compound  symmetry  case  theory  remark  result  experiment
Hg2AsI  R3m  -  r²SCAN+rVV10  doubtful: it includes the strain energy of another functional's geometry  formation energy -0.16 eV/atom  -
Al2SeS  R3m  at 1.5 GPa  PBE+D3(BJ)  -  change in volume -4.195 %  -
monoclinic WMo$_3$  P2/m  -  EAM (force field)  without LO-TO splitting  highest zone-center phonon frequency 279 cm-1  -
orthorhombic SnZrTi$_2$O$_8$  Pmm2  pressure: 9 GPa  SevenNet-l3i5 (machine-learned potential)  -  volume 10.5 Å³/atom  -
tetragonal HfZr$_2$SiO$_8$  P$\bar{4}$m2  -  PBE  -  density 6.528 g/cm³; mean distance to the nearest neighbour 1.989 Å; lattice constant a 3.499 Å; lattice constant c 10.74 Å; mean distance from the Si site to its 4 nearest neighbours 1.915 Å  -
CuZn2GaS4  I-42m  +1.5% uniaxial strain along [001]  PBEsol  -  static dielectric constant 9.9  -
hexagonal MgZnSe$_2$  P6$_3$mc  -  GLLB-SC  -  computed band gap 3.10 eV  -
TaMoC2  P4/mmm  -  PBEsol  -  bulk modulus 350 GPa  -
tetragonal bismuth oxyselenide  I4/mmm  -  LDA  -  formation energy -0.98 eV/atom  formation enthalpy -437.7 kJ/mol, or -0.9072 eV/atom (298 K, temperature dependence of measured decomposition pressure)
tetragonal WCo$_2$Al  P4/mmm  -  PBE  -  formation energy -0.29 eV/atom  -
tetragonal ThCu$_2$Si$_2$  I4/mmm  -  PBEsol  -  density of states within about 0.2 eV of the Fermi level 0.286 states/eV per atom  -
monoclinic Fe$_2$Pt$_2$PdNi  Cm  -  LDA  -  formation energy -0.11 eV/atom  -
orthorhombic Sr$_2$ScVO$_5$  Ima2  -  PBE+U  -  largest spin moment on one atom 1.880 μB  -
trigonal Y$_3$Sc$_2$InN$_6$  P3m1  -  PW91  -  mean electron effective mass 0.31 m_e  -
monoclinic W$_3$GeSi$_5$  Cm  -  PBE  doubtful: it includes the strain energy of another functional's geometry  formation energy -0.26 eV/atom  -
rhombohedral Pb$_2$SeTe  R$\bar{3}$m  biaxially strained by +1% in the (0001) plane  r2SCAN  -  volume 32.4 Å³/atom  -
tetragonal Cs$_2$Sn$_2$Cl$_3$Br$_3$  P$\bar{4}$m2  -  HSE06  -  computed band gap 1.49 eV  CsSnCl1.5Br1.5 (alloy, Pm-3m): band gap 2.26 eV (diffuse reflectance)
tetragonal TiYAl$_2$O$_6$  P4/mmm  pressure: 20 GPa  PBEsol  -  net magnetic moment 0.10 μB/atom  -
InAlN2  P3m1  on the lattice of GaAlN2  GLLB-SC  -  computed band gap 2.78 eV  Al0.5In0.5N (alloy, wurtzite, P63mc): optical gap 2.56 eV (film, sputtered on sapphire, degenerate n-type 10^20-10^21 cm-3, Burstein-Moss shifted)
β-bismuth(I) iodide  -  -  r²SCAN+D3(BJ)  doubtful  hole mass (harmonic mean over directions) 0.497 m_e  -
trigonal InGaPAs  P3m1  pressure: 3 GPa  GFN1-xTB (tight binding)  without LO-TO splitting  highest zone-center phonon frequency 341 cm-1  -
TiZrSe$_4$  -  atomically thin sheet  PBEsol  -  mean distance to the nearest neighbour 2.575 Å; height between the outermost atoms 3.184 Å; lattice constant a 3.605 Å; lattice constant b 6.248 Å; mean distance from the Ti site to its 6 nearest neighbours 2.560 Å  -
CSi2  P-3m1  -0.75% uniaxial strain along [11-20]  PBEsol  -  volume 12.7 Å³/atom  -
hexagonal InAlS$_3$  P6$_3$/mmc  -  PBEsol  -  computed smallest direct gap 1.176 eV  -